DFT results

Formula  Symmetry  Case  Method  Remark  Result  observed
BN  P-6m2  -  DFT-LDA  -  lowest zone-centre optic mode frequency (negative when imaginary) 52.78 1/cm  -
ordered Hf0.5Ti0.5WSi2  Pmm2, No. 25  -  rev-vdW-DF2  -  volume per atom 15.7 Å³ per atom  -
4H-ZnS  -  -  GGA-PBE  -  volume per atom 20.1 Å³ per atom  volume 19.81 Å³/atom (4-layer polytype, diffraction)
ordered CuIn0.75Al0.25O2  C2/m, No. 12  -1.5% biaxial strain in the (001) plane  GGA-PBEsol  doubtful  hole effective mass (harmonic mean over directions) 3.048 m₀  -
tetragonal ZrO2  -  -  PET-OMat-S (machine-learned potential)  -  C44 18.50 GPa; Poisson's ratio (Hill) 0.345; aggregate compressional wave velocity VP 6.464 km/s; speed of sound (shear waves, polycrystal) 3.144 km/s; θD from the mean sound velocity 465.1 K  Poisson's ratio 0.31 (298 K, partially stabilised with 3 mol% Y2O3); ZrO2 (phase not stated): longitudinal speed of sound 7020 m/s, or 7.02 km/s (ceramic, sample density 5.70 g/cm3), transverse speed of sound 3660 m/s (ceramic, sample density 5.70 g/cm3)
monoclinic In2Ge2O7  -  +2.4% uniaxial strain along [001]  GGA-PBEsol  -  hole effective mass (harmonic mean over directions) 1.329 m₀; E(ε) − E(0) 3.107 meV/atom; axial stress under uniaxial loading (tensile positive) 3.254 GPa  -
PbZnSe2  R-3m, No. 166  -  r²SCAN  -  heat of formation -0.56 eV/atom  -
LiCuO2  P3m1, No. 156  -  GGA-PBEsol  doubtful  energy relative to the C2/m phase 166.3 meV/atom  -
BiTeI  -  sheet, +2% biaxial strain in its plane  HSE03  doubtful  valence band maximum below the vacuum level 6.33 eV  -
ordered Hf0.4Zr0.6O2  I4/mmm, No. 139  -  GGA-PBE  -  volume per atom 11.1 Å³ per atom  -
tetragonal Ta5Si3  -  +0.5% biaxial strain in the (001) plane  SevenNet-l3i5 (machine-learned potential)  -  E(ε) − E(0) 0.704 meV/atom; ⟨σ∥⟩ (tension positive) 1.407 GPa  -
θ-Al2O3  C2/m, No. 12  +4.5% uniaxial strain along [010], other dimensions held  rigid-ion Morse (force field)  -  E(ε) − E(0) 19.94 meV/atom; axial stress under uniaxial loading (tensile positive) 15.13 GPa  -